{"formula": "MnS2", "sg": "P-3m1", "case": "(0001)-plane biaxial strain: +2.4%", "xc": "DFT-LDA", "atomic volume [Å3/atom]": 15.4, "experimental value": "unstrained MnS2 (Pa-3): volume = 18.76 Å³/atom (diffraction)"}
{"formula": "3R-GaSe", "xc": "HLE17", "calculated minimum vertical band gap [eV]": 1.502, "experimental value": "band gap = 2.0 eV"}
{"formula": "UVC2", "sg": "Pnma", "case": "under uniaxial strain of +2.25% in the [001] direction, other dimensions fixed", "xc": "DFT (PBEsol)", "electronic DOS in a window of about ±0.4 eV centered on the Fermi energy [states/eV per atom]": 0.968, "strain energy [meV/atom]": 8.482, "uniaxial normal stress (compression negative) [GPa]": 10.17}
{"formula": "AuRhGeS4", "sg": "Imma", "case": "-2.25% biaxial strain in the (100) plane", "xc": "PET-OMat-S (machine-learned potential)", "atomic volume [Å3/atom]": 18.6}
{"formula": "C20H17ClN2O4", "sg": "P1", "case": "at 3 GPa", "xc": "DFT-LDA", "average electron effective mass [m_0]": 5.20}
{"formula": "RuIr4Ni5", "sg": "P3m1", "xc": "DFT (PBEsol)", "density ρ [g/cm³]": 15.50, "avg. NN distance rNN [Å]": 2.518, "lattice constant a [Å]": 2.655, "c-axis length [Å]": 20.42, "mean Ir-site bond distance (CN = 12) [Å]": 2.650}
{"formula": "C14H16N2O6", "sg": "P-1", "xc": "rVV10", "lowest optical phonon frequency at Γ (imaginary shown as negative) [cm⁻¹]": 57.49}
{"formula": "IrNi7Ge4", "sg": "P-3m1", "xc": "DFT (PBEsol)", "electronic DOS in a window of about ±0.4 eV centered on the Fermi energy [states/eV per atom]": 0.550}
{"formula": "TiTaMn4", "sg": "F-43m", "xc": "PBEsol+SOC", "electronic DOS in a window of about ±0.2 eV centered on the Fermi energy [states/eV per atom]": 1.341, "largest local spin magnetic moment μ_spin [μB]": 0.794, "largest magnitude of the atomic orbital moment μL [μB]": 0.006}
{"formula": "NbMoN2", "sg": "P-6m2", "xc": "PET-OMat-S (machine-learned potential)", "arithmetic mean of the Voigt and Reuss shear moduli [GPa]": 177.9, "Young's modulus (Voigt–Reuss–Hill average) [GPa]": 452.1, "elastic stiffness constant C11 [GPa]": 546.8, "elastic stiffness constant C12 [GPa]": 187.4, "elastic stiffness constant C13 [GPa]": 211.7, "elastic stiffness constant C33 [GPa]": 653.1}
{"formula": "In2Ga2ZnCuO8", "sg": "Pm", "case": "+1% uniaxial strain along [010]", "xc": "DFT (PBEsol)", "atomic volume [Å3/atom]": 11.7}
{"formula": "Nb5Cu2", "sg": "I4/mmm", "xc": "DFT (PBEsol)", "calculated electronic band gap [eV]": 0.00}
{"formula": "Si2Ge3C", "sg": "P3m1", "xc": "r²SCAN+SOC", "formation energy from the elements [eV/atom]": 0.40}
{"formula": "high-pressure UO3", "case": "[100]–[010] shear strain: +3.6%", "xc": "DFT (r2SCAN)", "remark": "doubtful: two programs disagree under PBEsol", "avg. NN distance rNN [Å]": 1.933, "distance from uranium to the closest atom in its first coordination shell [Å]": 1.836, "maximum first-shell U–neighbour separation r_max [Å]": 1.870}
{"formula": "CH4N2O", "sg": "P21212", "case": "external pressure of 1 GPa", "xc": "r²SCAN+D3(BJ)", "average electron effective mass [m_0]": 1.77}
{"formula": "Ga2B5As2Sb5", "sg": "R3m", "xc": "DFT (r2SCAN)", "atomic volume [Å3/atom]": 19.6}
{"formula": "Pb2ZnSSe2", "sg": "I4mm", "xc": "DFT (r2SCAN)", "remark": "doubtful: the gap is so narrow that the bands may be crossed or inverted", "calculated minimum vertical band gap [eV]": 0.853}
{"formula": "β-UCdO4", "case": "uniaxial strain ∥ [001]: +2.4%", "xc": "PET-MAD-S 1.6 (machine-learned potential)", "atomic volume [Å3/atom]": 14.3, "experimental value": "unstrained UCdO4 (Cmmm): volume = 14.09 Å³/atom (diffraction)"}
{"formula": "Ca2MgAu2", "sg": "Immm", "xc": "hybrid DFT (HSE06)", "atomic volume [Å3/atom]": 25.0}
{"formula": "Mo6SnGe", "sg": "P4/mmm", "xc": "r²SCAN+rVV10+SOC", "atomic volume [Å3/atom]": 15.8}
{"formula": "Li2MoO4", "sg": "Fd-3m", "xc": "MGGAC", "calculated electronic band gap [eV]": 4.66}
{"formula": "K2CdGe", "sg": "Cmcm", "xc": "DFT (r2SCAN)", "density ρ [g/cm³]": 3.255, "avg. NN distance rNN [Å]": 3.100, "lattice constant a [Å]": 10.52, "lattice parameter b [Å]": 8.157, "c-axis length [Å]": 6.261, "mean Ge-site bond distance (CN = 2) [Å]": 2.610}
{"formula": "Ga4B3As7", "sg": "R3m", "case": "(0001)-plane biaxial strain: -2%", "xc": "DFT (PBEsol)", "atomic volume [Å3/atom]": 18.1}
{"formula": "Hf4Mo", "sg": "R-3m", "case": "lattice parameters set to Ta4Mo values", "xc": "DFT-LDA", "electronic DOS in a window of about ±0.2 eV centered on the Fermi energy [states/eV per atom]": 0.927}